DFT results

Calculations on tetradymite-type Sb2SeTe2 [R-3m] (+0.75% [11-20] uniaxial strain) with PBE+D3(BJ) yield an average volume per atom of 30 A^3/atom. As measured, unstrained Sb2SeTe2 (R-3m) has a volume of 30.32 Å³/atom (302 K, diffraction).

Calculations on β-Ge3N4 [P63/m] ((0001) in-plane biaxial strain of -1%) with PBE yield an average volume per atom of 13 A^3/atom.

With PBEsol, we obtain for ThSbS [P4/nmm] an average volume per atom of 24 A^3/atom.

Calculations on SnSi4Ge5 [Cm] (+0.75% uniaxial strain along [010]) with PET-OMat-S (machine-learned potential) yield an average volume per atom of 23 A^3/atom.

Calculations on MnCo3Ag3O8 [R-3m] with PBE+U yield an average volume per atom of 11 A^3/atom.

With PET-OMat-S (machine-learned potential), we obtain for Al2GaBN4 [Pm] an average volume per atom of 10 A^3/atom.

With PET-OMat-S (machine-learned potential), we obtain for Ge3Si3N8 [R3] ((10-10) in-plane biaxial strain of -0.8%) an average volume per atom of 11 A^3/atom.

With PET-OMat-S (machine-learned potential), we obtain for TaMnRhAl [F-43m] an average volume per atom of 14 A^3/atom.

Calculations on Ru2CoNiSi8 [R3m] with SevenNet-l3i5 (machine-learned potential) yield an average volume per atom of 14 A^3/atom.

With LDA, we obtain for TaTe2 [R-3m] an average volume per atom of 25 A^3/atom. In the lab, TaTe2 (C2/m) shows a volume of 26.32 Å³/atom (diffraction).

Calculations on WO2Cl [P4/mmm] ((001) in-plane biaxial strain of +1.6%) with LDA yield an average volume per atom of 17 A^3/atom.

With PBEsol, we obtain for GaCdMg [I-4m2] an average volume per atom of 23 A^3/atom.

Calculations on WTiO4 [Pmn21] with PET-OMAD-S (machine-learned potential) yield an average volume per atom of 11 A^3/atom.

Calculations on Bi2PtIn2 [C2/c] ((001) in-plane biaxial strain of +3.6%) with PBE yield an average volume per atom of 27 A^3/atom.

With revPBE, we obtain for FeNi [Pm-3m] an average volume per atom of 12 A^3/atom. Experimentally, FeNi (P4/mmm) has a volume of 11.49 Å³/atom (diffraction).

Calculations on V3S4 [C2/m] (ferromagnetic (010) planes stacked antiferromagnetically) with PBE yield an average volume per atom of 16 A^3/atom. When V3S4 (C2/m) is measured, the volume is 15.62 Å³/atom (diffraction).

Calculations on HfSe2 [P42/nmc] (at p = 1.5 GPa) with revPBE yield an average volume per atom of 24 A^3/atom.

Calculations on Cu10ScSr [P6/mmm] with CHGNet 0.3.0 (machine-learned potential) yield an average volume per atom of 15 A^3/atom.

With PBEsol, we obtain for TiTa2ZrSi4 [Pmmm] (at p = 1.5 GPa) an average volume per atom of 15 A^3/atom.

Calculations on In2CdGeO6 [P-6m2] with r2SCAN+rVV10 yield an average volume per atom of 13 A^3/atom.

Calculations on Ca2ZrFeO6 [Fm-3m] with PBE (remark: doubtful) yield an average volume per atom of 12 A^3/atom.

With PBEsol, we obtain for PtCdCl6 [R-3] an average volume per atom of 22 A^3/atom.

With PET-OMat-S (machine-learned potential), we obtain for Al3CuNi3Fe [P4mm] an average volume per atom of 12 A^3/atom.

Calculations on ZnPbCs2Br6 [Pmm2] (at p = 3 GPa) with LDA yield an average volume per atom of 30 A^3/atom.

With PBE, we obtain for Ni3PtGe2Si2 [Amm2] an average volume per atom of 13 A^3/atom.

Calculations on MoN [P63/mmc] with LDA yield an average volume per atom of 10 A^3/atom. Experiment gives MoN (P63mc) a volume of 10.01 Å³/atom (diffraction).

Calculations on MoZrS4 [P-6m2] with GFN1-xTB (tight binding) (remark: doubtful: it relaxed to a cell whose proportions differ from the given one's by over 8%) yield an average volume per atom of 19 A^3/atom.

Calculations on ZnCd2Se3 [I-4m2] with r2SCAN yield an average volume per atom of 27 A^3/atom.

With PET-MAD-S 1.6+D3(BJ) (machine-learned potential), we obtain for ScB5N6 [R32] (at p = 1.5 GPa) an average volume per atom of 9 A^3/atom.

With MEAM (force field), we obtain for Ni2FeMn [Cmmm] ((100) in-plane biaxial strain of +1.2%) an average volume per atom of 12 A^3/atom.

Calculations on Co6MoW [P-6m2] (at p = 10 GPa) with EAM (force field) yield an average volume per atom of 12 A^3/atom.

With rigid-ion Morse (force field), we obtain for Mg2SiO4 [P-3m1] an average volume per atom of 11 A^3/atom. Experimentally, Mg2SiO4 (Pnma) has a volume of 10.34 Å³/atom (diffraction).